Simulation summary

Within r²SCAN, GaInO3 in P61 ([0001] axis strained uniaxially by -1%) is found to have a volume of 16 A^3/atom. In experiments on unstrained GaInO3 (P63/mmc), the volume is 11.42 Å³/atom (diffraction).